crystal & symmetry & system & theory & remark & result & measured \\
\hline
BiSbSeTe₂ & Cm, monoclinic & - & LDA & - & calculated gap between filled and empty levels 0.018 eV & - \\
ordered Sc₀.₈Al₀.₂N & C2/m, monoclinic & neutral vacancy on the Sc sublattice (site 1 of 2), 30-atom host supercell & PBE & doubtful & net spin moment of the cell 0.415 μB; largest spin moment on one atom 0.066 μB & - \\
SiGe & Imm2 & In substituting for Si (site 1 of 3), 1 in 15 & PBEsol & - & lattice constant a 3.963 Å; lattice constant b 3.962 Å; lattice constant c 16.69 Å; mean distance from the doped site to its 4 nearest neighbours 2.560 Å; change in volume per atom 1.827 % & - \\
ordered Mg₀.₅Zn₀.₅SnO₃ & R3, rhombohedral & neutral Zn-on-Sn antisite (site 2 of 2), 40 atoms per supercell, pure elements as reference & r²SCAN & - & formation energy 4.45 eV & - \\
Ga2SeS & - & Br substituting for Se in a sheet, 1 in 8 & PBE & doubtful: the k-mesh, or the interpolation on it, may be too coarse & lattice constant a 3.752 Å; lattice constant b 6.543 Å; mean distance from the doped site to its 3 nearest neighbours 2.685 Å; change in area per atom 1.893 % & - \\
Cs₃RbIrCuC₄ & P3m1, trigonal & - & HSE03 & - & calculated band gap 1.29 eV & - \\
brucite-type H₂FeO₂ & - & two-dimensional (2D) nanosheet, number of layers: 3 & rev-vdW-DF2 & - & work function 2.10 eV & - \\
Ga3Al3As2P4 & Cm & - & GFN1-xTB (tight binding) & - & volume 22.1 Å³/atom & - \\
HfNbCN & R3m & (11-20) surface, 4.8 Å film & MACE-MPA-0 (machine-learned potential) & - & surface energy 2.71 J/m2 & - \\
YSc₂In₂N₅ (yttrium scandium indium nitride) & C2/m, monoclinic & - & r²SCAN & - & mean electron effective mass 0.52 m_e & - \\
NiAs-type ScTe & P6₃/mmc, hexagonal & (101̄0)-oriented surface, 14.0 Å thick layer & PBE & - & work function 3.70 eV & - \\
C54 TiSi₂ & - & -3% biaxial strain in the (010) plane & PBE & - & lattice constant a 4.663 Å; lattice constant b 8.302 Å; lattice constant c 8.315 Å & TiSi2 (Fddd): a = 4.8, b = 8.27, c = 8.55 Å (quoted from Rosenkranz and Frommeyer, on the paper's own axes) \\
PbF₄ (lead fluoride) & I4/mmm, tetragonal & two-dimensional (2D) nanosheet, 1-layer & r2SCAN+D3(BJ) & - & mean electron effective mass 0.98 m_e & - \\
SiSn & P3m1 & Co substituting for Si (next to 1 Si and 3 Sn), 1 in 12 & PET-OMat-S (machine-learned potential) & - & substitution energy 1.10 eV & - \\
Fe2Se3O9 & P63/m & neutral O interstitial, 28-atom cell & rSCAN & not the ground state & net spin moment of the cell 20 μB; largest spin moment on one atom 4.108 μB & - \\
V₃CN₂ & P3̄m1, trigonal & - & PBE & - & volume 8.8 Å³/atom & - \\
NbSSe & P6̄m2, hexagonal & neutral vacancy on the S sublattice, 24 atoms per supercell, pure elements as reference & PBE+D3(BJ) & - & formation energy 2.83 eV & - \\
Hf3CoPd2Ge3 & Amm2 & (010) surface, 5.9 Å film & PBE & - & mean distance to the nearest neighbour 2.610 Å; distance between the film's outermost nuclei 4.346 Å; shortest distance between two atoms 2.536 Å & - \\
InAl₂PAs₂ & Cm, monoclinic & (0 1 0)-oriented surface, 4.1 Å thick layer & PBEsol & - & mean distance to the nearest neighbour 2.380 Å; distance between the film's outermost nuclei 2.671 Å; shortest distance between two atoms 2.296 Å & - \\
Nb2AlC MAX phase & P63/mmc & neutral Nb interstitial, 32-atom cell & r²SCAN & - & density of states within about 0.4 eV of the Fermi level 0.372 states/eV per atom & - \\
CsRbPdCl₆ (cesium rubidium palladium chloride) & F4̄3m, cubic & - & PBEsol & doubtful & hole mass (harmonic mean over directions) 1.713 m_e & - \\
ordered Ba₀.₅Sr₀.₅NbO₃ & Fm3̄m, cubic & - & revPBE & - & density of states within about 0.4 eV of the Fermi level 0.256 states/eV per atom & - \\
zinc-blende AlP & - & (1 1 0)-oriented surface, 3.9 Å thick layer & r²SCAN & - & ionization energy 6.29 eV & - \\
Pt-Cu compound PtCu₄ & Immm, orthorhombic & (0 0 1)-oriented surface, 19.7 Å thick layer & r²SCAN & doubtful: it includes the strain energy of another functional's geometry & surface energy 1.91 J/m2 & - \\